| formula | symmetry | system | theory | remark | maximum zone-center phonon frequency (no LO-TO splitting) [cm^-1] | experiment |
|---|---|---|---|---|---|---|
| inverse perovskite Ca3PbO | - | uniaxial strain ∥ [110]: +1% | AM05 | without LO-TO splitting | 287 | - |
| GePbCSn | P3m1, No. 156 | - | PET-OMat-S (machine-learned potential) | without LO-TO splitting | 535 | - |
| Al2InGa3As6 | P31m, No. 157 | - | GFN1-xTB (tight binding) | without LO-TO splitting | 353 | - |
| ZrNiGe2Si2 | F222, No. 22 | - | PET-OMat-S (machine-learned potential) | without LO-TO splitting | 305 | - |
| LiBr | P63/mmc, No. 194 | (10-10) in-plane biaxial strain of -3% | PBE+D2 | without LO-TO splitting | 480 | LiBr (Fm-3m): highest zone-centre phonon = 171 cm⁻¹ (film, 295 K, far-infrared transmission minimum) |
| Li2MnCl4 | Cmmm | - | PET-OMat-S (machine-learned potential) | without LO-TO splitting | 328 | - |
| rock-salt YSb | Fm-3m | - | revTPSS | without LO-TO splitting | 168 | - |
| BaBrI | F-43m, No. 216 | same cell size and shape as BaClI | DFT-PBEsol | without LO-TO splitting | 105 | - |
| Ga4PAs2Sb | I-42m, No. 121 | - | GFN1-xTB (tight binding) | without LO-TO splitting | 301 | - |
| PbCdSTe | R3m, No. 160 | - | DFT-PBE | without LO-TO splitting | 168 | - |
| MgZn2Se3 | P3m1 | - | DFT (LDA) | doubtful; without LO-TO splitting | 331 | - |
| TiSiO4 | F-43m | on the lattice of HfSiO4 | DFT-PBEsol | without LO-TO splitting | 904 | - |